Q: What does r2SCAN0 give for orthorhombic LuTaO₄ (lutetium tantalum oxide) in Cmmm?
A: The calculated minimum direct energy gap is 5.361 eV.

Q: What does hybrid DFT (HSE06) give for a sheet of BiSbTe₃ (remark: doubtful)?
A: The calculated minimum direct energy gap is 1.444 eV.

Task: estimate the mBJ result for InAlO3 in R32.
Answer: calculated minimum direct energy gap 4.344 eV

Task: estimate the GW (G0W0@PBE) result for rhombohedral ordered Ga₀.₅In₀.₅N in R3̄m.
Answer: calculated minimum direct energy gap 1.229 eV
Experimentally, Ga0.5In0.5N (alloy, wurtzite, P63mc) has a band gap of 1.75 eV (film, 295 K, optical absorption).

Q: What does B3LYP give for rhombohedral ordered ScGa₀.₅Al₀.₅S₃ in R3?
A: The calculated minimum direct energy gap is 3.246 eV.

Q: What does HSEsol give for ScNaF4 in R-3m?
A: The calculated minimum direct energy gap is 8.535 eV.

Task: estimate the hybrid DFT (HSE06) result for rock-salt TlI.
Answer: calculated minimum direct energy gap 2.654 eV
In the lab, TlI (Cmcm) shows a band gap of 2.79 eV.

Task: estimate the GW (G0W0@PBEsol) result for trigonal ordered In₀.₅Al₀.₅N in P3m1 (+1% equibiaxial strain in (0001), other strain components zero).
Answer: calculated minimum direct energy gap 1.890 eV
In experiments on In0.5Al0.5N (alloy, wurtzite, P63mc), the optical gap is 2.56 eV (film, sputtered on sapphire, degenerate n-type 10^20-10^21 cm-3, Burstein-Moss shifted).